Computed values

FeIrN₄ (iron iridium nitride) in #18 / DFT-HSE06 / calculated band gap Eg: 0.00 eV
CuGaO2 in Pna21, -1.6% uniaxial strain along [001] / DFT-HSE06 / calculated band gap Eg: 1.32 eV [experiment: unstrained CuGaO2 (Pna21): band gap = 1.47 eV (powder, diffuse reflectance absorption edge)]
Ta4FeP in P4/mcc, +2.4% biaxial strain in the (001) plane / SOGGA / calculated band gap Eg: 0.00 eV
Ca₆Mg₂CN in #123, pressurized to 0.5 GPa / DFT-HSE06 / calculated band gap Eg: 0.00 eV
gillespite-type SrCrSi₄O₁₀ / HISS / calculated band gap Eg: 5.16 eV
NiGe in C2/m, +1% biaxial strain in the (001) plane / DFT-HSE06 / calculated band gap Eg: 0.00 eV
YB6 in Pm-3m / HISS / calculated band gap Eg: 0.00 eV
C₆H₆BFO₂ in #14, under biaxial strain of +2% in the (010) plane, other dimensions fixed / RS-DDH / calculated band gap Eg: 6.66 eV
rock-salt TlCl in Fm-3m, +1% biaxial strain in the (110) plane / GW (G0W0 from r²SCAN) / calculated band gap Eg: 3.74 eV [experiment: unstrained TlCl (Pm-3m): band gap = 3.22 eV (indirect)]
La2Cr2CSi2 in I4/mmm, at 4 GPa / DFT-r2SCAN / calculated band gap Eg: 0.00 eV
Fe₂TlS₂ (iron thallium sulfide) in #139 / DFT-HSE06 / calculated band gap Eg: 0.00 eV
LiScZrCoCu₂Al₃ in #6 / DFT-HSE06 / calculated band gap Eg: 0.00 eV
AgYS2O8 in C2/m / WC / calculated band gap Eg: 3.46 eV
InGa₂Al₃As₆ (indium gallium aluminum arsenide) in #156 / DFT-HSE06 / calculated band gap Eg: 1.39 eV
CO₂ in #60 / r²SCAN+D3(BJ) / calculated band gap Eg: 7.34 eV
K₂TiBr₄I₂ in #12, pressurized to 3 GPa / DD-r²SCANH / calculated band gap Eg: 2.53 eV
intermetallic MgPd₅Al₄ in #123 / SCAN / calculated band gap Eg: 0.00 eV
intermetallic InBi in #129, +1% axial strain in the [110] direction / DFT-HSE06 / calculated band gap Eg: 0.00 eV
BaSiV₂O₈ in #164 / HSE12 / calculated band gap Eg: 4.94 eV
AgCuHgSnTe4 in I-4 / DFT-r2SCAN / calculated band gap Eg: 0.00 eV
FeCo2Ga in Fm-3m / DFT (LDA) / calculated band gap Eg: 0.00 eV [experiment: band gap = 0 eV (metallic, no gap)]
intermetallic TiNi₂Pt in #123, -1.5% (001) biaxial strain / N12 / calculated band gap Eg: 0.00 eV
AgCuS (silver copper sulfide) in #63 / DFT-HSE06 / calculated band gap Eg: 1.09 eV [experiment: AgCuS (room-temperature orthorhombic (beta), Cmc21): band gap = 0.9 eV (optical diffuse reflectance)]
CsTmS2 in R-3m, +2% biaxial strain in the (0001) plane, other dimensions held / DFT-PBEsol / calculated band gap Eg: 0.00 eV